First-principles data

Formula	Space group	System	Theory	Remark	Result	measured
In8SeS5Cl6	Cm	S vacancy	the study of a defect in HSE06 (with r2SCAN+rVV10's lattice and size correction)	-	donor level below the CBM (HSE06) 1.86 eV; HSE06 acceptor ionisation energy of the defect, measured from the top of the valence band 2.29 eV; distance of the deepest V_S transition level from the closest band edge in HSE06 0.54 eV	-
MgRh₂IrGaGe	Pnma	-	DFT (r2SCAN)	-	G-modulus 69 GPa; elastic modulus 183 GPa	-
Mn4CoPb2	I4/mcm	-	DFT (r2SCAN)	-	magnetic moment 2.4 μ_B/atom	-
Rb₂AgSbTe₄	Fddd	-	r2SCAN+rVV10	-	G-modulus 7 GPa; elastic modulus 18 GPa	-
(401̄)-oriented Y₃C₂ surface	C2/m	-	DFT (r2SCAN)	-	surface energy σ 1.1 J m⁻²	-
Ga₂AlSe₂S₂	P3̄m1	-	r2SCAN+rVV10	-	formation energy -0.9 eV atom⁻¹	-
Fe₅GaGe₂	I4/mmm	-	DFT (r2SCAN)	-	density 7.98 g/cm³; energy above the lowest-energy combination of other phases 104 meV/atom; E_coh 4.23 eV atom⁻¹; electronic DOS g(E_F) 0.54 per eV per atom	-
AuI	Cmcm	-	rev-vdW-DF2	-	volume 31 A^3/atom	AuI (P42/ncm): volume 32.48 Å³/atom (diffraction)
BaAu₂O₂	I4₁/amd	-	r2SCAN with spin-orbit coupling	-	r2SCAN Rashba fraction of the CBM spin texture 0.00 %; valence-band-edge valley splitting calculated with r²SCAN 0.000 meV	-
TiNb4S4	Cm	-	DFT (r2SCAN)	-	bulk modulus 131 GPa	-
La₈FeGa₃V₄O₂₄	P1̄	-	hybrid DFT (HSE06)	-	volume 12 A^3/atom	-
Cs₅RbPtTe₂	Pm	-	r2SCAN+rVV10	-	bulk modulus 15 GPa	-
Li₂Zr₄O₃	R3̄m	-	DFT (r2SCAN)	-	magnetic moment 0.0 μ_B/atom	-
(100)-oriented Sr₅CuO₃(O₂)₃ surface	P2/m	-	r2SCAN+U+rVV10	-	surface energy σ 1.3 J m⁻²	-
LaNiSi	P2₁3	-	DFT (r2SCAN)	-	density 6.21 g/cm³; energy above the lowest-energy combination of other phases -22 meV/atom; E_coh 5.18 eV atom⁻¹; electronic DOS g(E_F) 0.88 per eV per atom	-
Ag₂Ni₃O₆	C2/m	-	r2SCAN+U	-	calculated smallest direct gap 0.62 eV	-
(112̄0)-oriented Sc₇AlO₁₂ surface	R3̄	-	DFT (r2SCAN)	may be polar	surface energy σ 1.8 J m⁻²	-
TiMo₇N₁₂	Cm	-	DFT-PBEsol	-	volume 11 A^3/atom	-
P₂O₅	P321	-	DFT (r2SCAN)	-	calculated bandgap energy 5.3 eV	P2O5 (amorphous): optical gap 8.6 eV (UV absorption edge)
ordered Ba₀.₅Sr₀.₅HfPd₂	P4/mmm	-	DFT-PBEsol	-	formation energy -0.6 eV atom⁻¹	-
Y₈AuSc₇O₁₆(O₂)₈	Cm	-	DFT (r2SCAN)	-	density 5.02 g/cm³; E_coh 6.15 eV atom⁻¹	-
WTeS	Cm	-	hybrid DFT (HSE06)	-	calculated bandgap energy 1.4 eV	-
GaZrTaO₆	P321	-	DFT (r2SCAN)	-	average surface energy of the equilibrium crystal shape 1.40 J m⁻²; particle flatness (Wulff model) 1; Wulff shape elongation 1.18; equilibrium morphology sphericity 0.96; 5 nm particle formation energy -2.875 eV atom⁻¹	-
CaPd₂As₂	Pccn	-	DFT (r2SCAN)	-	magnetic moment 0.0 μ_B/atom	-